| compound | space group | system | theory | remark | result | observed |
|---|---|---|---|---|---|---|
| NbRu2Al | Fm-3m | +1.5% uniaxial strain along [111] | r2SCAN+rVV10 | - | atomic volume 14.6 A^3/atom | unstrained NbRu2Al (Fm-3m): volume 14.43 Å³/atom (diffraction) |
| pyrochlore V2Lu2O7 | - | +2.4% uniaxial strain along [110] | MACE-MPA-0 (machine-learned potential) | - | frequency of the lowest Γ-point optical mode (negative values denote imaginary frequencies) 15.81 1/cm | - |
| SiSn | No. 115 | - | optPBE-vdW | - | atomic volume 28.0 A^3/atom | - |
| L21 AlNi2Ta | - | on the lattice of HfNi2Al | DFT-LDA | - | density of states N(E) averaged over approximately EF ± 0.2 eV 0.619 states/eV per atom; average Fermi velocity 3.415 10⁵ m/s; largest local magnetic moment (spin contribution) 0.000 μB | - |
| NiCu2SiO4 | No. 10 | +1.6% uniaxial strain along [001], other dimensions held | HSE | - | magnetic moment 0.25 μB/atom | - |
| HfMgSb | No. 129 | - | DFT-LDA | - | atomic volume 21.7 A^3/atom | - |
| Al3Ga2P2Sb3 | No. 160 | at 3 GPa | HSE | - | lattice constant a 4.092 Å; c 50.49 Å; ρ 4.407 g/cm3; average nearest-neighbor distance 2.454 Å; shortest P–X distance (X in the first shell) 2.347 Å; d_max from P to its first coordination shell 2.449 Å | - |
| Al3Ru2Ta | No. 99 | - | MS-B86bl | doubtful: it includes the strain energy of another functional's geometry | ΔHf -0.58 eV atom⁻¹ | - |
| ZnCuNiSr | No. 160 | - | r2SCAN-L | - | density of states N(E) averaged over approximately EF ± 0.2 eV 0.469 states/eV per atom; average Fermi velocity 5.136 10⁵ m/s | - |
| indium(III) arsenate | No. 63 | on the lattice of InVO4 | PBE0 | - | theoretical minimum vertical band gap 4.161 eV | - |
| Bi2O2Se | I4/mmm | - | r²SCAN | - | frequency of the lowest Γ-point optical mode (negative values denote imaginary frequencies) 20.49 1/cm | - |
| CoAl2 | No. 123 | - | r2SCAN+rVV10 | - | atomic volume 14.5 A^3/atom | - |
| Rh3TiHf2 | No. 123 | - | HISS | - | density of states N(E) averaged over approximately EF ± 0.2 eV 0.634 states/eV per atom | - |
| Rh2RuLaB | No. 123 | on the lattice of ScRuRh2B | HSE12+SOC | - | density of states N(E) averaged over approximately EF ± 0.2 eV 0.360 states/eV per atom | - |
| La3AlC | Pm-3m | - | GGA-PBEsol | - | density of states N(E) averaged over approximately EF ± 0.2 eV 0.796 states/eV per atom | - |
| zinc metavanadate | No. 38 | - | MACE-MPA-0 (machine-learned potential) | without LO-TO splitting | highest optical phonon frequency at Γ 1020 1/cm | ZnV2O6 (C2/m): highest zone-centre phonon 914 cm⁻¹ (powder, Raman) |
| MnP-type nickel germanide | - | - | SOGGA11 | - | density of states N(E) averaged over approximately EF ± 0.2 eV 0.377 states/eV per atom | - |
| GaIn5Se3S3 | No. 156 | +2.25% biaxial strain in the (0001) plane, other dimensions held | r2SCAN+D3(BJ) | - | frequency of the lowest Γ-point optical mode (negative values denote imaginary frequencies) 14.20 1/cm | - |
| lead hafnate | No. 161 | - | SevenNet-0 (machine-learned potential) | - | atomic volume 14.4 A^3/atom | PbHfO3 (Pbam): volume 14.10 Å³/atom (100 K, diffraction) |
| Cs3VO4 | Imm2 | - | HSE | - | atomic volume 24.4 A^3/atom | - |
| AlIn2YN4 | No. 82 | on the lattice of ScIn2AlN4 | HSE06+BSE | - | n_BSE(589 nm) 2.628 | - |
| SnCuZnSiAs4 | No. 82 | - | mTASK | - | theoretical energy gap 0.00 eV | - |
| PtMgSi | No. 129 | on the lattice of MgNiSi | GGA-PBEsol | - | average nearest-neighbor distance 2.461 Å; avg. NN distance at the Pt site (4 neighbors) 2.456 Å | - |
| HgMn3Se2Te2 | No. 156 | - | PET-OMat-S (machine-learned potential) | not the ground state | G_Hill 12.07 GPa; Young's modulus E in the Hill approximation 32.68 GPa; elastic stiffness coefficient c11 55.13 GPa; elastic stiffness coefficient c12 31.65 GPa; elastic stiffness coefficient c13 26.30 GPa; elastic stiffness coefficient c33 57.89 GPa | - |
| HfZrNi2 | Amm2 | - | vdW-DF3-opt1 | - | density of states N(E) averaged over approximately EF ± 0.2 eV 0.641 states/eV per atom; average Fermi velocity 3.265 10⁵ m/s | - |
| In3Ga3PAs5 | Pmm2 | - | GGA-PBEsol | - | ΔHf -0.24 eV atom⁻¹ | - |
| Ag2SrSiS3Se | No. 1 | - | HSE | - | bulk modulus K 45 GPa | - |
| Rh2LaSi2C | No. 139 | - | DFT-LDA | - | atomic volume 15.7 A^3/atom | - |
| Al6CoLa | No. 123 | - | GGA-PBEsol | without LO-TO splitting | highest optical phonon frequency at Γ 426 1/cm | - |
| Sn3HfO8 | No. 12 | - | r²SCAN | - | theoretical energy gap 2.70 eV | - |
| Na6S2Se | No. 139 | - | DFT-LDA | - | ΔHf -1.22 eV atom⁻¹ | - |
| InNaK2F6 | No. 87 | - | SevenNet-l3i5 (machine-learned potential) | - | atomic volume 16.4 A^3/atom | - |